GFN1-xTB (tight binding) run on monoclinic ordered Si0.5Ge0.5 (Pm), -0.8% uniaxial strain along [010] finished: calculated E_gap = 0.2 eV; vs experimental value: Si0.5Ge0.5 (alloy, amorphous): optical gap = 1.43 eV (film, hydrogenated a-Si,Ge:H, about 50 at.% Ge, magnetron sputtered, Tauc plot)
r²SCAN run on orthorhombic MnFe2NiB2 (Fmm2) finished: calculated E_gap = 0.0 eV
LAK run on monoclinic VNbAl6 (C2/m), at 8 GPa finished: calculated E_gap = 0.0 eV
GW (G0W0 from PBE) run on hexagonal cadmium sulfide (P6_3/mmc) finished: calculated E_gap = 1.4 eV; vs experimental value: CdS (P63mc): band gap = 2.4 eV (295 K)
r²SCAN run on h-boron nitride (P6_3/mmc), +1.5% uniaxial strain along [0001], other dimensions held finished: calculated E_gap = 4.2 eV; vs experimental value: unstrained BN (h-BN, P63/mmc): band gap = 5.9 eV (approximate)
r²SCAN run on trigonal lanthanum aluminate (P3m1) finished: calculated E_gap = 1.9 eV; vs experimental value: LaAlO3 (perovskite): band gap = 5.6 eV (d-state bandgap)
GGA-PBE run on monoclinic ordered Sn0.5Ge0.5S0.25Te0.75 (Cm), +2% biaxial strain in the (010) plane, other dimensions held finished: calculated E_gap = 0.5 eV
GGA-PBEsol run on trigonal MnSiSb2 (P3m1), +1.5% biaxial strain in the (0001) plane finished: calculated E_gap = 0.0 eV
WC run on rhombohedral ordered Ti0.5Zr0.5O2 (R-3m) finished: calculated E_gap = 1.5 eV; vs experimental value: Ti0.5Zr0.5O2 (alloy, Pbcn): band gap = 3.65 eV (diffuse reflectance at room temperature)
HSE06@PBE run on trigonal ordered Ge0.5Si0.5O2 (P321), P321 order with 25% unlike pairs finished: calculated E_gap = 5.9 eV
PBE+SOC run on Sb (Im-3m) finished: calculated E_gap = 0.0 eV; vs experimental value: Sb (amorphous): band gap = 0.1 eV
GGA-PBEsol run on rhombohedral LaSb5O12 (R-3m), -1.2% biaxial strain in the (0001) plane finished: calculated E_gap = 3.2 eV
HSE06@PBE run on orthorhombic PHF2 (P2_12_12_1), at 6 GPa finished: calculated E_gap = 3.2 eV
DFT-LDA run on tetragonal ordered Mg0.5Cd0.25Zn0.25Se (P4/mmm) finished: calculated E_gap = 0.0 eV
GW (G0W0 from PBE) run on tetragonal ordered Al0.5In0.5N (P4/mmm) finished: calculated E_gap = 2.1 eV; vs experimental value: Al0.5In0.5N (alloy, wurtzite, P63mc): optical gap = 2.56 eV (film, sputtered on sapphire, degenerate n-type 10^20-10^21 cm-3, Burstein-Moss shifted)
GGA-PBE run on orthorhombic ordered In0.5Al0.5As0.75P0.25 (Fmm2) finished: calculated E_gap = 0.7 eV